Computed values

1. NaGeVO5 (space group P2_1/c, monoclinic): DFT-HSE06 calculated smallest direct gap 3.62 eV, calculated band gap with SOC 3.62 eV
2. NbMgO3 (space group R3c, rhombohedral): DFT-HSE06 calculated smallest direct gap 1.30 eV, volumetric mass density 4.95 g/cm3, energy above the convex hull of competing phases 129 meV/atom
3. Cs3AlBi2 (space group P21/c): r2SCAN+rVV10 calculated smallest direct gap 0.96 eV
4. MgSc2S4 (space group Fd-3m): DFT-HSE06 calculated smallest direct gap 2.63 eV [experiment: band gap 3.0 eV (powder, 300 K, optical)]
5. ZrHfCl8 (space group P2, monoclinic): DFT-HSE06 calculated smallest direct gap 4.92 eV, calculated band gap with SOC 4.87 eV
6. Cu4B9Se9 (space group P-1, triclinic): DFT-r2SCAN calculated smallest direct gap 1.70 eV
7. Th3PoO8 (space group R-3m, rhombohedral): DFT-HSE06 calculated smallest direct gap 4.94 eV, volumetric mass density 10.08 g/cm3, energy above the convex hull of competing phases 32 meV/atom
8. CdO (space group Fm-3m): DFT-HSE06 calculated smallest direct gap 2.35 eV [experiment: smallest direct gap 2.27 eV (cubic)]
9. SrGeN2 (space group P2_1/c, monoclinic): DFT-HSE06 calculated smallest direct gap 4.01 eV
10. CuCo4Nb3Ti2Ge5 (space group C2, monoclinic): DFT-HSE06 calculated smallest direct gap 1.59 eV
11. CoBO3 (space group C2/c): DFT-HSE06 calculated smallest direct gap 3.54 eV
12. Zr3HfO8 (space group I-42m, tetragonal): DFT-HSE06 calculated smallest direct gap 5.88 eV